DFT results

cubic PtNi in Pm3̄m, no. 221 was studied in DFT (PBEsol) (remark: without LO-TO splitting), where its highest zone-center phonon equals 219 cm⁻¹.

cubic GaCuLaSr in F4̄3m, no. 216 was studied in DFT (PBEsol) (remark: without LO-TO splitting), where its highest zone-center phonon equals 140 cm⁻¹.

CGe2Si5 in I-42m (+0.75% shear strain between [110] and [001]) was studied in hybrid DFT (HSE06) (remark: without LO-TO splitting), where its highest zone-center phonon equals 693 cm⁻¹.

Within DFT (r2SCAN), Lu2SnSe in R-3m (remark: without LO-TO splitting) is found to have a highest zone-center phonon of 171 cm⁻¹.

cubic GaNiRuZr in F4̄3m, no. 216 was studied in DFT (PBEsol) (remark: without LO-TO splitting), where its highest zone-center phonon equals 217 cm⁻¹.

Within DFT (LDA), lithium niobite (NbLiO₂) ((101̄0) in-plane biaxial strain of +2%) (remark: without LO-TO splitting) is found to have a highest zone-center phonon of 704 cm⁻¹.

trigonal WSiGe in P3₂12, no. 153 was studied in DFT (PBEsol) (remark: without LO-TO splitting), where its highest zone-center phonon equals 359 cm⁻¹.

hexagonal GaPtZr in P6₃/mmc, no. 194 was studied in DFT (r2SCAN) (remark: without LO-TO splitting), where its highest zone-center phonon equals 252 cm⁻¹.

Within GAM, tetragonal Ga₅P₂AsSb₂ in I4̄m2, no. 119 (remark: without LO-TO splitting) is found to have a highest zone-center phonon of 329 cm⁻¹.

rhombohedral CuAuCl₆ in R3̄, no. 148 was studied in rev-vdW-DF2 (remark: without LO-TO splitting), where its highest zone-center phonon equals 293 cm⁻¹.

rhombohedral H₄PbNCl₃ in R3, no. 146 (at 12 gigapascals) was studied in DFT (PBEsol) (remark: without LO-TO splitting), where its highest zone-center phonon equals 3136 cm⁻¹.

Within DFT (PBEsol), tetragonal Cs₂GeF₂Cl₄ in I4/mmm, no. 139 (at 2 gigapascals) (remark: without LO-TO splitting) is found to have a highest zone-center phonon of 555 cm⁻¹.

Within DFT (r2SCAN), cubic ZnPd₃ in Pm3̄m, no. 221 ((001) in-plane biaxial strain of +1.5%) (remark: without LO-TO splitting) is found to have a highest zone-center phonon of 222 cm⁻¹.

cubic Lu₃MgO in Pm3̄m, no. 221 was studied in PET-OMAD-S (machine-learned potential) (remark: without LO-TO splitting), where its highest zone-center phonon equals 359 cm⁻¹.

monoclinic Sn₂InCu₆Rh₃ in C2/m, no. 12 (applied [010]–[100] shear of +1.5%) was studied in DFT (PBEsol) (remark: without LO-TO splitting), where its highest zone-center phonon equals 238 cm⁻¹.

AuSn2Sb in R-3m (+2% biaxial strain in the (0001) plane) was studied in DFT (r2SCAN) (remark: without LO-TO splitting), where its highest zone-center phonon equals 120 cm⁻¹.

Within PET-OMat-S (machine-learned potential), Pb2FeO2F2 in I4/mmm (remark: without LO-TO splitting) is found to have a highest zone-center phonon of 449 cm⁻¹.

Within PET-OMat-S (machine-learned potential), HgMg3S2Se2 in Pmm2 (remark: without LO-TO splitting) is found to have a highest zone-center phonon of 350 cm⁻¹.

Within PET-MAD-S 1.6 (machine-learned potential), TiPt4Al in Cmmm (+1% biaxial strain in the (001) plane) (remark: without LO-TO splitting) is found to have a highest zone-center phonon of 361 cm⁻¹.

MgZn3S4 in Amm2 was studied in DFT (r2SCAN) (remark: without LO-TO splitting), where its highest zone-center phonon equals 375 cm⁻¹.

hexagonal AlPd₂Y in P6₃/mmc, no. 194 (at 3 gigapascals) was studied in DFT (PBEsol) (remark: without LO-TO splitting), where its highest zone-center phonon equals 305 cm⁻¹.

CsCl-type RuSi in Pm3̄m, no. 221 (applied [110]–[001] shear of +2.25%) was studied in HISS (remark: without LO-TO splitting), where its highest zone-center phonon equals 265 cm⁻¹.

greenockite (CdS) (uniaxial [11̄00] strain of -2.25%, laterally clamped) was studied in PET-OMAD-S (machine-learned potential) (remark: without LO-TO splitting), where its highest zone-center phonon equals 305 cm⁻¹. When CdS (F-43m) is measured, the highest zone-centre phonon is 246 cm⁻¹ (film, 4.1 nm, 100 K, in situ resonant Raman).

Within vdW-DF2, SnZnSe2 in R3m (at 2 GPa) (remark: without LO-TO splitting) is found to have a highest zone-center phonon of 217 cm⁻¹.